{"formula": "GeSb2Se6", "sg": "P2", "case": "no spin", "xc": "r2SCAN+rVV10", "density [g/cm³]": 5.35, "cohesive energy [eV/atom]": 3.09}
{"formula": "trigonal Mg₂SnF₆", "sg": "P3̄1m", "xc": "r²SCAN", "net moment [μB/atom]": 0.0}
{"formula": "ArSe2", "sg": "P21", "xc": "r2SCAN+rVV10", "theoretical least direct gap [eV]": 1.43}
{"formula": "orthorhombic ordered Sc₀.₅Ga₀.₅N", "sg": "Pmn2₁", "xc": "r²SCAN", "energy of formation [eV/atom]": -1.3}
{"formula": "tetragonal Lu₂Ta₅V₃Fe₂₀", "sg": "I4̄m2", "xc": "PBEsol", "largest atomic moment [μB]": 1.52, "magnetisation [T]": 0.67, "size of the spin polarisation at Fermi level [%]": 17}
{"formula": "rhombohedral Ti₉N", "sg": "R3̄m", "xc": "r²SCAN", "bulk modulus [GPa]": 101}
{"formula": "orthorhombic Re₈OsGe", "sg": "Amm2", "xc": "a learned potential, on a structure that the potential relaxed and DFT didn't", "volume by a learned potential, on a structure that it relaxed and DFT didn't [Å³ per atom]": 14.49, "formation energy by a learned potential, on a structure that it relaxed and DFT didn't [eV per atom]": 0.037, "energy above rivals by a learned potential, on a structure that it relaxed and DFT didn't [meV per atom]": 66}
{"formula": "monoclinic Zr₂O₃(CO₃)", "sg": "C2/m", "xc": "r2SCAN+rVV10", "volume [Å³/atom]": 13}
{"formula": "Zn3InSi", "sg": "P-3", "case": "no spin", "xc": "r²SCAN", "density [g/cm³]": 6.01, "cohesive energy [eV/atom]": 2.25, "states at Fermi level [per eV per atom]": 0.229}
{"formula": "KLiO2", "sg": "P21/m", "xc": "HSE06", "theoretical band gap [eV]": 4.4}
{"formula": "triclinic Te₄SO₄", "sg": "P1", "case": "spin-unpolarized", "xc": "r2SCAN+rVV10", "density [g/cm³]": 5.58, "cohesive energy [eV/atom]": 3.39, "states at Fermi level [per eV per atom]": 0.224}
{"formula": "orthorhombic Ba₂OsC₂", "sg": "Cmc2₁", "xc": "r²SCAN", "net moment [μB/atom]": 0.0}
{"formula": "monoclinic MnAlB", "sg": "C2/m", "xc": "r²SCAN", "bulk modulus [GPa]": 145}
{"formula": "triclinic Fe₄Mo₂O₉", "sg": "P1̄", "xc": "r2SCAN+U", "density [g/cm³]": 5.74, "energy above competing phases [meV/atom]": 23}
{"formula": "hexagonal MnCoSi", "sg": "P6̄2m", "xc": "r²SCAN", "largest atomic moment [μB]": 3.32, "magnetisation [T]": 1.39, "size of the spin polarisation at Fermi level [%]": 69, "lead of parallel spins over the best other order [meV per magnetic atom]": 118, "observed": "MnCoSi (Pnma): ordered moment = 2.6 μB (for Mn, at 4.2 K, by neutron diffraction)"}
{"formula": "trigonal W₂CuSn", "sg": "P3", "xc": "r²SCAN", "energy of formation [eV/atom]": 0.1}
{"formula": "pyrochlore-type Sc₂Si₂O₇", "xc": "diffusion Monte Carlo on cohesion (with LDA's fixed nodes, against r2SCAN)", "correction by diffusion Monte Carlo to the cohesive energy [eV per atom]": -0.03}
{"formula": "orthorhombic Cu₄WO₅", "sg": "Pma2", "xc": "r²SCAN", "energy of formation [eV/atom]": -1.2}
{"formula": "monoclinic Mg₃NiSb", "sg": "P2₁/m", "xc": "r2SCAN+rVV10", "density [g/cm³]": 4.13, "energy above competing phases [meV/atom]": 99, "cohesive energy [eV/atom]": 2.83, "states at Fermi level [per eV per atom]": 0.37}
{"formula": "monoclinic Fe₂Se₃", "sg": "C2/c", "xc": "r²SCAN", "density [g/cm³]": 4.57, "cohesive energy [eV/atom]": 3.68}
{"formula": "orthorhombic PbRhO₃", "sg": "Pnma", "xc": "PBEsol", "volume [Å³/atom]": 14}
{"formula": "hexagonal ordered NiTe₀.₅S₀.₅", "sg": "P6̄m2", "xc": "r2SCAN+rVV10", "largest atomic moment [μB]": 1.01, "magnetisation [T]": 0.00, "size of the spin polarisation at Fermi level [%]": 0.00, "lead of parallel spins over the best other order [meV per magnetic atom]": -89}
{"formula": "ZnRh2O5", "sg": "P-1", "xc": "r²SCAN", "energy of formation [eV/atom]": -1.0}
{"formula": "monoclinic InTaS₄", "sg": "P2₁/c", "xc": "HSE06+D3", "net moment [μB/atom]": 0.0}